Calculated properties

formula & symmetry & experimental value & functional & remark & result \\
\hline
rutile platinic oxide & - & - & MACE-MPA-0 (machine-learned potential) & - & volume 11.3 Å³ per atom \\
hcp Rh & P63/mmc & - & PBEsol & doubtful & mean Fermi velocity 3.863 10⁵ m/s \\
4H-elemental silicon & - & Si (Fd-3m): volume = 20.02 Å³/atom (diffraction) & PBE & - & volume 20.4 Å³ per atom \\
simple cubic elemental selenium & - & Se (hexagonal (metallic), P3121): density = 4.79 g/cm³ & LDA & - & density 6.158 g/cm³; mean distance to the nearest neighbour 2.772 Å; lattice constant a 2.772 Å; mean distance from the Se site to its 6 nearest neighbours 2.772 Å \\